{"formula": "orthorhombic BaCaZnBi₂", "sg": "Cmc2₁, orthorhombic", "case": "Bi-site Sn (8-fold site), 1 out of 12", "xc": "SevenNet-l3i5 (machine-learned potential)", "energy of substitution [eV]": 0.42}
{"formula": "In2PSb", "sg": "P-3m1", "case": "(10-10) surface, 3.4 Å film", "xc": "PBEsol", "electron work function [eV]": 4.50}
{"formula": "zinc-blende AlAs", "sg": "F-43m", "case": "Fe substituting for Al, 1 in 27", "xc": "HSE06", "theoretical largest spacing between adjacent energy levels near the Fermi level [eV]": 1.811, "theoretical energy separation between the highest filled and lowest empty states [eV]": 1.811, "net spin magnetic moment per cell [Bohr magnetons]": 5, "highest spin magnetic moment among all atomic sites [Bohr magnetons]": 3.649, "lab value": "undoped AlAs (F-43m): band gap 2.2 eV (298 K)"}
{"formula": "WMoSSe2Te", "sg": "P3m1", "case": "Sb substituting for Se (site 2 of 4), 1 in 12", "xc": "AK13", "remark": "doubtful", "net spin magnetic moment per cell [Bohr magnetons]": 0.104, "highest spin magnetic moment among all atomic sites [Bohr magnetons]": 0.026}
{"formula": "WC-type molybdenum monocarbide", "case": "Mo-site Ta, 1 out of 18", "xc": "AM05", "remark": "doubtful: it includes the strain energy of another functional's geometry", "energy of substitution [eV]": -0.07}
{"formula": "orthorhombic CsMgAgS₂", "sg": "Cmme, orthorhombic", "xc": "WC", "formation energy [eV per atom]": -1.13}
{"formula": "(0 0 1)-oriented monoclinic CsAuTe₂Se surface", "sg": "C2/c, monoclinic", "case": "d_slab = 11.4 Å", "xc": "PBEsol", "ionisation energy [eV]": 4.66}
{"formula": "tetragonal Mg₂PdZn₅", "sg": "I4/mmm, tetragonal", "xc": "MS1", "density of states within about 0.4 eV of the Fermi energy [states/eV per atom]": 0.300}
{"formula": "RuInO4", "sg": "P2/c", "case": "(001) surface, 10.4 Å film", "xc": "PBEsol", "remark": "not the ground state", "density of states within about 0.2 eV of the Fermi energy [states/eV per atom]": 0.327, "spin polarization P close to the Fermi level [%]": -18.00, "highest spin magnetic moment among all atomic sites [Bohr magnetons]": 1.272}
{"formula": "(1 0 0)-oriented monoclinic MgMnBi₂S₄Br₂ surface", "sg": "C2/m, monoclinic", "case": "d_slab = 12.5 Å", "xc": "r2SCAN+rVV10", "remark": "not the ground state", "ionisation energy [eV]": 4.65}
{"formula": "tetragonal Ba₃NiN₂O", "sg": "P4/mmm, tetragonal", "case": "O-site Cl, 1 out of 4", "xc": "r2SCAN", "energy of substitution [eV]": 1.46}
{"formula": "(1 0 0)-oriented tetragonal TaWN surface", "sg": "P4/nmm, tetragonal", "case": "d_slab = 6.1 Å", "xc": "HSE12s", "density of states within about 0.2 eV of the Fermi energy [states/eV per atom]": 0.558}
{"formula": "Sc4Ir2In", "sg": "R-3m", "case": "Pd substituting for Ir, 1 in 8", "xc": "BEEF-vdW", "density of states within about 0.4 eV of the Fermi energy [states/eV per atom]": 0.652}
{"formula": "Ti4GeC2P", "sg": "P-6m2", "case": "neutral P-on-Ge antisite, 32-atom cell, from the pure elements", "xc": "r2SCAN", "E_form [eV]": -0.37}
{"formula": "(1 0 0)-oriented tetragonal MgNi₂P₂ surface", "sg": "I4/mmm, tetragonal", "case": "d_slab = 11.5 Å", "xc": "r2SCAN", "specific surface energy [J m⁻²]": 1.16}
{"formula": "Ti5Pd", "sg": "P4/mmm", "case": "(110) surface, 8.2 Å film", "xc": "PET-OMat-S (machine-learned potential)", "specific surface energy [J m⁻²]": 1.56}
{"formula": "tetragonal LaYAgCu", "sg": "P4mm, tetragonal", "case": "Cu-site Fe, 1 out of 8", "xc": "r2SCAN", "density of states within about 0.4 eV of the Fermi energy [states/eV per atom]": 0.818}
{"formula": "(11-20)-oriented rhombohedral TiTa₂NbMo₄ surface", "sg": "R-3m, rhombohedral", "case": "d_slab = 11.3 Å", "xc": "r2SCAN", "specific surface energy [J m⁻²]": 2.66}
{"formula": "EuCoO₃ perovskite", "xc": "r2SCAN", "remark": "doubtful", "mean atomic volume [Å^3/atom]": 10.8}
{"formula": "hexagonal dihafnium sulfide", "sg": "P6₃/mmc, hexagonal", "case": "Hf-site Au, 1 out of 16", "xc": "vdW-DF-C09", "density of states within about 0.4 eV of the Fermi energy [states/eV per atom]": 0.460}
{"formula": "hexagonal Ti₃Sn", "case": "Sn-site Cd, 1 out of 6", "xc": "HSE06", "density of states within about 0.4 eV of the Fermi energy [states/eV per atom]": 0.709}
{"formula": "ZrTiB4", "sg": "P6/mmm", "case": "(11-20) surface, 4.6 Å film", "xc": "GAM", "electron work function [eV]": 4.02}
{"formula": "hexagonal platinum ditelluride", "sg": "P6₃mc, hexagonal", "case": "two-dimensional crystal, 3 monolayers", "xc": "rev-vdW-DF2", "remark": "doubtful", "electron work function [eV]": 4.30, "lab value": "PtTe2 (1T, P-3m1): work function 4.65 eV (single crystal, (001) face, ultraviolet photoelectron spectroscopy)"}
{"formula": "(0 1 0)-oriented orthorhombic Sr₃SSe₂ surface", "sg": "Immm, orthorhombic", "case": "d_slab = 12.3 Å", "xc": "BLYP", "ionisation energy [eV]": 4.26}
{"formula": "rhombohedral NiHgF₆", "sg": "R-3, rhombohedral", "xc": "RS-DDH", "theoretical largest spacing between adjacent energy levels near the Fermi level [eV]": 3.326, "theoretical energy separation between the highest filled and lowest empty states [eV]": 3.326}
{"formula": "monoclinic MgCo₆Zn₆", "sg": "C2/m, monoclinic", "case": "Co-site Rh (site 1 of 2), 1 out of 12", "xc": "r2SCAN", "density of states within about 0.4 eV of the Fermi energy [states/eV per atom]": 0.449, "spin polarization P close to the Fermi level [%]": -29.44, "net spin magnetic moment per cell [Bohr magnetons]": 16.57, "highest spin magnetic moment among all atomic sites [Bohr magnetons]": 1.619}
{"formula": "monoclinic Ba₂V₂Ni₂AsP₃", "sg": "C2, monoclinic", "xc": "PET-OMat-S (machine-learned potential)", "mean atomic volume [Å^3/atom]": 20.0}
{"formula": "monoclinic gallium(I) chloride", "sg": "C2/m, monoclinic", "case": "neutral Cl antisite on the Ga site, supercell of 32 atoms", "xc": "HSE06+D3(BJ)", "remark": "doubtful", "net spin magnetic moment per cell [Bohr magnetons]": 0.500, "highest spin magnetic moment among all atomic sites [Bohr magnetons]": 0.066}
{"formula": "rhombohedral Zr₃NbC₂N₂", "sg": "R-3m, rhombohedral", "case": "Nb-site W, 1 out of 4", "xc": "WC", "density of states within about 0.4 eV of the Fermi energy [states/eV per atom]": 0.309}
{"formula": "hexagonal MgLaPd", "sg": "P-62m, hexagonal", "case": "neutral Mg antisite on the La site, supercell of 27 atoms", "xc": "HSE06", "density of states within about 0.4 eV of the Fermi energy [states/eV per atom]": 0.601}
{"formula": "Ni6In2SnSb", "sg": "P-6m2", "case": "(11-20) surface, 4.1 Å film", "xc": "LDA", "density of states within about 0.2 eV of the Fermi energy [states/eV per atom]": 0.854}
{"formula": "ZrReS₄", "case": "Re-site Nb in a sheet, 1 out of 6", "xc": "HSE06", "CBM depth below vacuum [eV]": 5.84}